Simulation summary

We ran HSE06 with spin-orbit coupling on B1 common salt (based on the r2SCAN crystal structure) and found that its theoretical Eg is 6.5 eV. In experiments on it, the band gap is 8.4 eV (rocksalt, 80 K, direct, Γ15(3/2)-Γ1 interband threshold, optical absorption).
When clinopyroxene calcium magnesium disilicate is calculated with r2SCANh, the enthalpy of formation is -3.2 eV atom⁻¹. Experimentally, CaMgSi2O6 (C2/c) has a formation enthalpy of -765.4 kcal/mol (diopside, 298 K).
We ran optB86b-vdW on RTP (RTP) and found that its lattice parameter a is 12.994 angstrom, its unit cell dimension b is 6.531 angstrom and its c-axis length is 10.563 angstrom. In experiments on RbTiO(PO4) (Pna21), a = 12.963, b = 6.503, c = 10.562 Å (293 K, diffraction, on the paper's own axes).
We ran PBE0 on cubic scandium sesquioxide (Ia-3) and found that its volume is 12 Å3/atom. Experimentally, Sc2O3 (Ia-3) has a volume of 11.89 Å³/atom (296 K, diffraction).
We ran DFT (LDA) on Sr-åkermanite (distrontium magnesium disilicate) (P-421m) and found that its lattice parameter a is 7.913 angstrom and its c-axis length is 5.071 angstrom. When it is measured, a = 8.011, c = 5.164 Å (295 K, powder XRD).
We ran vdW-DF2 on NaAsSe2 (Pbca) and found that its lattice parameter a is 6.083 angstrom, its unit cell dimension b is 24.974 angstrom and its c-axis length is 12.210 angstrom. As measured, it has a = 5.83, b = 24.27, c = 11.82 Å (diffraction, on the paper's own axes).
We ran DFT-HSE06 on double perovskite WCoBa2O6 (using the r2SCAN+U-optimized structure) (remark: on the structure from r²SCAN+U) and found that its high-frequency dielectric constant ε∞ is 4.49.
We ran HSEsol on layered LiCoO2 (R-3m) and found that its theoretical min. direct gap is 4.29 eV.
We ran r2SCAN+rVV10 on orthorhombic heptachromium tricarbide and found that its Cr spin magnetic moment ms is 1.11 μ_B.
When Ti4AlN3 MAX phase is calculated with HSEsol, the compression modulus is 233 GPa. Experiment gives Ti4AlN3 (P63/mmc) a bulk modulus of 216 GPa (powder, synchrotron X-ray diffraction in a diamond anvil cell to 55 GPa).
When URu2Si2 (I4/mmm) is calculated with optB86b-vdW, the U spin magnetic moment ms is 1.77 μ_B. Measurements on it find an ordered moment of 0.03 μB (for U, low temperature ordered moment).
When Al20Ti2La (Fd-3m) is calculated with DFT-HSE06, the Debye temp. is 583 K.
When beta-dimagnesium silicide is calculated with HSEsol, the theoretical min. direct gap is 2.56 eV. When it is measured, the smallest direct gap is 2.17 eV (roughly, at 77 K, by reflectivity).
We ran r2SCANh on chalcopyrite zinc tin diphosphide (I-42d) and found that its theoretical Eg is 1.8 eV. In experiments on it, the band gap is 1.66 eV (298 K, direct).
We ran PBE+D3 on pyrite-type PtSb2 (Pa-3) and found that its enthalpy of formation is -0.5 eV atom⁻¹. Measurements on PtSb2 (Pa-3) find a formation enthalpy of -161 kJ/mol, or -0.556 eV per atom (at 298 K, by direct synthesis calorimetry).
We ran r2SCAN0 on hambergite (Be2BO4H) and found that its theoretical Eg is 8.9 eV.